DFT results

hexagonal Co₁₀TiCa (P6/mmm)
functional: GGA-PBE
remark: doubtful
cell length a: 4.774 angstrom
c lattice constant: 7.961 angstrom
mass per unit volume: 7.159 g/cm³
mean distance to the closest neighbouring atom: 2.460 angstrom
minimum distance from Ca to its nearest neighbors: 2.756 angstrom
maximum distance from Ca to its first-shell neighbors: 2.756 angstrom

orthorhombic CuMn₃Sr₂O₆ (Fmmm)
functional: PBE+U
cell length a: 8.277 angstrom
unit-cell edge length b: 11.17 angstrom
c lattice constant: 14.16 angstrom

orthorhombic AuKS (Cmcm), ε_[001] = -1.6%, uniaxial
functional: GGA-PBEsol
cell length a: 6.273 angstrom
unit-cell edge length b: 7.920 angstrom
c lattice constant: 6.453 angstrom
mass per unit volume: 5.555 g/cm³
mean distance to the closest neighbouring atom: 2.603 angstrom
minimum distance from K to its nearest neighbors: 3.197 angstrom
experimental value: AuKS (Cmcm): a = 6.304, b = 7.85, c = 6.52 Å (diffraction, on the paper's own axes)

PtNiGeSi (P21), -0.75% uniaxial strain along [100]
functional: GGA-PBE
cell length a: 4.909 angstrom
unit-cell edge length b: 4.612 angstrom
c lattice constant: 5.172 angstrom
mass per unit volume: 10.21 g/cm³
mean distance to the closest neighbouring atom: 2.423 angstrom
minimum distance from Ni to its nearest neighbors: 2.406 angstrom